{"compound": "Ti6AlInC2", "space_group": "Pmma", "system": "-1.5% biaxial strain in the (100) plane", "method": "PET-OMat-S (machine-learned potential)", "strain energy [meV per atom]": 6.382, "average in-plane stress (tensile positive) [GPa]": -4.631}
{"compound": "Na2CoPbO4", "space_group": "C2/m, #12", "method": "PET-OMat-S (machine-learned potential)", "K_0 [GPa]": 88}
{"compound": "trigonal GST147", "method": "rev-vdW-DF2", "remark": "doubtful: the gap is so narrow that the bands may be crossed or inverted", "calculated band-gap energy [eV]": 0.10, "experiment": "GeSb4Te7 (amorphous): optical gap = 0.5 eV (film, optical transmission)"}
{"compound": "SrAl2TiO6", "space_group": "P4/mmm, #123", "system": "fixed SrAl2HfO6 cell", "method": "PBE", "harmonic average of the effective mass of holes over crystal directions [m_0]": 0.633}
{"compound": "HgZnSeTe", "space_group": "R3m, #160", "system": "-3% [0001] uniaxial strain, lateral dimensions fixed", "method": "PBE0", "calculated band-gap energy [eV]": 1.12}
{"compound": "TiTaWVC2", "space_group": "Pm, #6", "method": "MACE-MPA-0 (machine-learned potential)", "cell volume per atom [Å³ per atom]": 12.6}
{"compound": "Mg14CuMnO16", "space_group": "P4/mmm", "method": "PBE", "largest local spin magnetic moment μ_spin [μB]": 4.447}
{"compound": "Co3N4", "space_group": "Fd-3m, #227", "method": "PBEsol", "D(E) averaged from about 0.4 eV below to about 0.4 eV above E_F [states/eV per atom]": 0.748}
{"compound": "langasite-type Sr3Ga3Si2TaO14", "method": "PBEsol", "Hill shear modulus [GPa]": 46.89, "Young's modulus E in the Hill approximation [GPa]": 121.8, "single-crystal elastic constant C11 [GPa]": 149.1, "single-crystal elastic constant C12 [GPa]": 65.95, "single-crystal elastic constant C13 [GPa]": 73.00}
{"compound": "zinc-blende CdS", "space_group": "F-43m", "system": "-1.5% biaxial strain in the (111) plane", "method": "PBE", "harmonic average of the effective mass of holes over crystal directions [m_0]": 0.293, "strain energy [meV per atom]": 3.535, "average in-plane stress (tensile positive) [GPa]": -1.399, "experiment": "unstrained CdS (wurtzite, P63mc): hole mass = 0.8 m_e"}
{"compound": "CaCu5-type LaCo5", "space_group": "P6/mmm", "method": "LDA", "net magnetic moment μ [μB per atom]": 1.09, "experiment": "saturation moment per atom = 1.18 μB (CaCu5 type)"}
{"compound": "MnZnOS", "space_group": "P3m1, #156", "system": "-2.25% [0001] uniaxial strain, lateral dimensions fixed", "method": "PBE+U", "net magnetic moment μ [μB per atom]": 1.25}
{"compound": "GaScAl2O6", "space_group": "R3, #146", "system": "+2% (0001) biaxial strain", "method": "PET-MAD-S 1.6 (machine-learned potential)", "strain energy [meV per atom]": 11.62, "average in-plane stress (tensile positive) [GPa]": 9.593}
{"compound": "ZrO2", "space_group": "P42/nmc", "system": "+2% uniaxial strain along [001], other dimensions held", "method": "rigid-ion Morse (force field)", "remark": "doubtful", "lowest zone-center optical phonon frequency (negative if imaginary) [cm^-1]": 408.2}
{"compound": "MoSSe", "space_group": "P-6m2, #187", "method": "LDA", "remark": "without LO-TO splitting", "highest phonon wavenumber at q = 0 (without LO–TO splitting) [cm^-1]": 461, "experiment": "MoSSe (Janus 2H-type monolayer, P3m1): highest zone-centre phonon = 441 cm⁻¹ (monolayer, 298 K, Raman)"}
{"compound": "CaPbSn2Se6", "space_group": "P4/mmm, #123", "method": "PBEsol", "ΔH_f [eV/atom]": -0.28}
{"compound": "BaSc2HfO6", "space_group": "R32", "method": "MACE-MPA-0+D3(BJ) (machine-learned potential)", "remark": "without LO-TO splitting", "highest phonon wavenumber at q = 0 (without LO–TO splitting) [cm^-1]": 728}
{"compound": "ordered Ga0.125Al0.875As", "space_group": "C2/m, #12", "system": "uniaxial strain ∥ [100]: -1.5%", "method": "GFN1-xTB (tight binding)", "remark": "doubtful: it relaxed to a cell whose proportions differ from the given one's by over 8%", "strain energy [meV per atom]": 1.128, "uniaxial stress (+ tensile, − compressive) [GPa]": -2.063}
{"compound": "zinc-blende InP", "space_group": "F-43m", "method": "PBE", "cell volume per atom [Å³ per atom]": 26.3, "experiment": "volume = 25.03 Å³/atom (diffraction)"}
{"compound": "LuNi4Sn", "space_group": "F-43m, #216", "system": "+0.5% (001) biaxial strain", "method": "PBE", "D(E) averaged from about 0.2 eV below to about 0.2 eV above E_F [states/eV per atom]": 0.858}
{"compound": "ordered Ge0.25Si0.75", "space_group": "P3m1, #156", "system": "+1.2% (0001) biaxial strain", "method": "RPBE", "strain energy [meV per atom]": 3.774, "average in-plane stress (tensile positive) [GPa]": 2.284}
{"compound": "CaMnFeP2", "space_group": "I-4m2", "method": "PET-OMat-S (machine-learned potential)", "lowest zone-center optical phonon frequency (negative if imaginary) [cm^-1]": 189.4}
{"compound": "Sr2ZrRuO6", "space_group": "I4/m, #87", "system": "+4.5% (001) biaxial strain", "method": "r²SCAN", "D(E) averaged from about 0.2 eV below to about 0.2 eV above E_F [states/eV per atom]": 0.219, "spin polarisation in the vicinity of the Fermi level [%]": -100, "largest local spin magnetic moment μ_spin [μB]": 1.477, "strain energy [meV per atom]": 45.70, "average in-plane stress (tensile positive) [GPa]": 11.84}
{"compound": "Sb5GaN4As2", "space_group": "P31m", "system": "on the lattice of In5GaN4As2", "method": "PBEsol", "D(E) averaged from about 0.4 eV below to about 0.4 eV above E_F [states/eV per atom]": 0.484}
{"compound": "NaLaHf2O6", "space_group": "Pmm2, #25", "method": "PBEsol", "ΔH_f [eV/atom]": -3.36}
{"compound": "Cu6SbSn", "space_group": "P4/mmm, #123", "method": "SevenNet-l3i5 (machine-learned potential)", "ΔH_f [eV/atom]": 0.05}
{"compound": "AlPO4", "space_group": "I-4", "method": "LDA", "one-third of the trace of the high-frequency dielectric tensor": 2.166, "n_avg (long-wavelength limit, mean over directions)": 1.472, "birefringence (n_e − n_o)": 0.004, "experiment": "AlPO4 (P3221): electronic permittivity = 2.35 (along c, optical value quoted from Weber's handbook); AlPO4 (berlinite, P3121): refractive index = 1.524 (mean of ordinary and extraordinary indices, wavelength not clearly stated)"}
{"compound": "ZnLa2P2Te", "space_group": "P-6m2", "system": "+0.75% biaxial strain in the (0001) plane", "method": "PBE", "cell volume per atom [Å³ per atom]": 33.9}
{"compound": "ZnIn2S4 (zinc thioindate)", "system": "sheet, uniaxial ε = -1.5% along the shortest lattice translation", "method": "PBE", "strain energy [meV per atom]": 0.865, "σ_2D (uniaxial, tensile positive) [N/m]": -1.197}
{"compound": "Cd4HgS5", "space_group": "P3m1", "system": "P3m1 order with 20% unlike pairs", "method": "PET-OMAD-S (machine-learned potential)", "cell volume per atom [Å³ per atom]": 24.9}
{"compound": "AuTe2I", "space_group": "Pmma, #51", "system": "-2.4% [010] uniaxial strain, lateral dimensions fixed", "method": "PBE+D3", "remark": "doubtful", "D(E) averaged from about 0.2 eV below to about 0.2 eV above E_F [states/eV per atom]": 0.162}
{"compound": "tetragonal scheelite bismuth vanadium tetraoxide", "system": "uniaxial strain ∥ [110]: +0.75%", "method": "PBEsol", "lattice parameter c [Å]": 11.54, "crystal density [g/cm3]": 7.101, "mean distance to the closest neighbouring atom [Å]": 1.844, "smallest first-neighbour distance of bismuth [Å]": 2.420, "d_max from Bi to its first coordination shell [Å]": 2.458, "strain averaged over the two transverse directions [%]": -0.256, "experiment": "unstrained BiVO4 (pucherite, Pbcn): density = 6.57 g/cm³; unstrained BiVO4 (tetragonal scheelite type, I41/a): a = 5.147, c = 11.722 Å"}